Calculated properties

Compound; Space group; System; Theory; Atomic volume [Å³/atom]; experiment
SnSiO4; Cmmm; -1% biaxial strain in the (001) plane; GGA-PBE; 10.1; -
Ta3NbO10; Pmm2; +0.5% (001) biaxial strain; GGA-PBE; 12.8; -
VTa2NbS8; Pmmm; -; PET-OMat-S (machine-learned potential); 20.1; -
La3MnBr3; Pm-3m; antiferromagnetic order between adjacent (110) planes; GGA-PBE; 32.5; -
ZrPdSi2; Pmn21; -; GGA-PBEsol; 15.4; -
MgZn2HgSe4; Pmm2; -; MACE-MPA-0 (machine-learned potential); 26.2; -
W2MoCo; Fm-3m; +0.8% [111] uniaxial strain; SevenNet-0 (machine-learned potential); 14.9; -
Zr2VRu3Si3; Amm2; -; PET-OMat-S (machine-learned potential); 15.3; -
L12 lanthanum tristannide; -; -; r²SCAN; 27.5; volume = 27.34 Å³/atom (diffraction)
WZr4C5; R-3m; -; r²SCAN; 12.4; -
TaN (tantalum mononitride); P63mc; -; PW91; 13.2; TaN (P6/mmm): volume = 11.31 Å³/atom (diffraction)
InGaAl2O6; R3; -2.4% (0001) biaxial strain; GGA-PBEsol; 9.4; -